Simulation summary

## TiIn3 (I4/mmm)
MACE-MPA-0 (machine-learned potential) results
formation enthalpy: -0.03 eV per atom

## Ba3Pd3Zn3CdSi2 (Cm)
N12 results
formation enthalpy: -0.38 eV per atom

## Y3Sc2InN6 (Cmmm)
hybrid DFT (HSE06) results
formation enthalpy: -1.55 eV per atom

## Ca2PtPd (Fm-3m)
DFT (LDA) results
formation enthalpy: -0.76 eV per atom

## Sc3MgO (Pm-3m)
SevenNet-l3i5 (machine-learned potential) results
formation enthalpy: -1.35 eV per atom

## AlPS2Te2 (P1)
DFT (LDA) results
remark: doubtful: it includes the strain energy of another functional's geometry
formation enthalpy: -0.29 eV per atom

## Zn2LaSi2 (P4/mmm)
DFT (PBEsol) results
formation enthalpy: -0.44 eV per atom

## Ru3Ni2Al5 (P4/mmm)
optB88-vdW results
formation enthalpy: -0.66 eV per atom

## HfSc2Mn3Ge3 (Amm2)
vdW-DF-cx results
remark: doubtful: it includes the strain energy of another functional's geometry
formation enthalpy: -0.52 eV per atom

## Sr2RuN2 (I4/mmm)
SCAN results
formation enthalpy: -0.64 eV per atom

## LaNiAs (P63/mmc)
DFT (PBEsol) results
formation enthalpy: -1.09 eV per atom

## KScO2 (P4/nmm)
LAK results
formation enthalpy: -3.00 eV per atom

## CrSiTe3 (R-3)
DFT (r2SCAN) results
remark: doubtful: it includes the strain energy of another functional's geometry
formation enthalpy: -0.33 eV per atom

## LaAuZn2Ga (I4mm)
MACE-MPA-0 (machine-learned potential) results
formation enthalpy: -0.55 eV per atom

## ScZrRh2 (P4/mmm)
MACE-MPA-0 (machine-learned potential) results
formation enthalpy: -0.90 eV per atom

## LuSc2N (R-3m)
MACE-MPA-0 (machine-learned potential) results
formation enthalpy: -0.92 eV per atom

## IrRh2Pt (I-4m2)
hybrid DFT (HSE06) results
remark: doubtful: it includes the strain energy of another functional's geometry
formation enthalpy: 0.01 eV per atom

## Li3MoS3F3 (R3)
RPA@r2SCAN results
formation enthalpy: -1.81 eV per atom

## AgAuBr3Cl (Cc)
r2SCAN+D3(BJ) results
formation enthalpy: -0.50 eV per atom

## L21 MnCo2Al
RPA@PBEsol results
remark: doubtful: it includes the strain energy of another functional's geometry
formation enthalpy: -0.31 eV per atom
measured: MnCo2Al (alloy, Pm-3m): formation enthalpy = -110.4 kJ/mol (298 K, high-temperature direct synthesis calorimetry)

## AgCuAl2Te4 (I-4)
PET-MAD-S 1.6 (machine-learned potential) results
formation enthalpy: -0.44 eV per atom

## Ti4MoRu3 (P4/mmm)
vdW-DF-C09 results
remark: doubtful: it includes the strain energy of another functional's geometry
formation enthalpy: -0.61 eV per atom

## ScRhCd4 (F-43m)
hybrid DFT (HSE06) results
formation enthalpy: -0.15 eV per atom

## Sc6N3SO2 (C2/m)
DFT (r2SCAN) results
formation enthalpy: -2.49 eV per atom

## IrPt2Al3 (Cmmm)
DFT (LDA) results
remark: doubtful: it includes the strain energy of another functional's geometry
formation enthalpy: -0.92 eV per atom

## Lu3O4Br (P4/mmm)
MACE-MPA-0 (machine-learned potential) results
formation enthalpy: -3.44 eV per atom

## BaSr2ZrSn2O9 (P3m1)
DFT (PBEsol) results
formation enthalpy: -2.66 eV per atom

## BaAu2SnTe4 (I222)
rev-vdW-DF2 results
formation enthalpy: -0.54 eV per atom

## ordered Ba0.75Sr0.25Si2 (R32)
DFT (r2SCAN) results
formation enthalpy: -0.43 eV per atom

## ZrMoN2 (P-6m2)
DFT (PBEsol) results
formation enthalpy: -1.07 eV per atom

## ScRhGe (P-62m)
r2SCAN+rVV10 results
formation enthalpy: -1.07 eV per atom

## ordered Rb0.25Li1.75O (P-43m)
hybrid DFT (HSE06) results
formation enthalpy: -1.47 eV per atom